Formula; Space group; Case; lab value; Method; Remark; Theoretical band gap [eV]
Ba2Sn2Se3Te3; P-6m2; -; -; DFT-PBE; -; 0.0
Co2Ni2AlSi7; Fmm2; -; -; DFT-PBEsol; -; 0.0
ZrSnTe4; -; sheet, +1.6% uniaxial strain along a shortest lattice vector; -; DFT (LDA); -; 0.0
Pb3Se2Te; #12; -; -; RPBE; -; 0.4
Rb4CrS4; #215; -; -; DFT-PBEsol; -; 0.5
copper indium oxide (CuInO2); #99; -; -; TPSS; -; 0.0
NbSbI; #156; -; -; PBE+D3(BJ); -; 0.0
scandium mononitride (ScN); #186; in the InN lattice; unstrained ScN (rock salt, Fm-3m): band gap = 1.2 eV (ARPES); DFT-HSE06; -; 4.0
Ga4P2SbAs; #8; +1.2% biaxial strain parallel to (001); -; PW91; doubtful: the gap is so narrow that the bands may be crossed or inverted; 0.1
Mn3Fe3Ga2; C2/m; +2.4% biaxial strain in the (010) plane; -; optB86b-vdW; -; 0.0
Sn3PtS8; #164; -; -; PBE+rVV10L; -; 0.6
KLaSn2O6; #123; +2.4% biaxial strain in (001), no Poisson relaxation; -; PW91; -; 0.8